Crystal & Space group & Theory & V/N [A^3/atom] & measured \\
\hline
InBr & Fm-3m, cubic & HSE06 & 37.6 & InBr (Cmcm): volume = 32.67 Å³/atom (diffraction) \\